At the DFT (r2SCAN) level, Ti3GeN (space group Cmcm) shows a shear modulus of elasticity of 107 GPa and an elastic modulus of 267 GPa. At the hybrid DFT (HSE06) level, TlYS2 (space group R-3m) shows a net magnetization of 0.0 μ_B/atom. At the DFT (r2SCAN) level, ScTi5N6 (10-1) (space group C2/m) shows an E_surf of 1.5 J/m². At the r²SCAN+U+rVV10 level, Gd3CuO6 (space group P-1) shows a shear modulus of elasticity of 57 GPa and an elastic modulus of 151 GPa. According to DFT (r2SCAN), ScFeSi2 (space group Cmce) has an atomic volume of 14 Å^3/atom. At the DFT (r2SCAN) level, the (31-1) surface of ScZr3N4 (space group C2/m) shows an E_surf of 1.6 J/m². According to DFT (r2SCAN), Gd2S3-type scandium sesquioxide (100) (space group Pnma) has an E_vac − E_VBM (semilocal DFT) of 7.08 eV and a semilocal electron affinity χ = E_vac − EC of 4.19 eV. According to hybrid DFT (HSE06), InV2O6 (space group C2/m) has an atomic volume of 11 Å^3/atom. At the r²SCAN+U+rVV10 level, Mn5O8 (space group C2/m) shows a bulk modulus K of 163 GPa. According to r²SCAN+U, MnP4O12 (space group Pbcn) has a bulk modulus K of 25 GPa. At the hybrid DFT (HSE06) level, Ba3P2Se8 (space group P21/c) shows a calculated band gap of 2.0 eV. At the DFT (r2SCAN) level, Nb3Au2 (space group I4/mmm) shows an atomic volume of 18 Å^3/atom. In experiments on Nb3Au2 (I4/mmm), the volume is 17.34 Å³/atom (diffraction).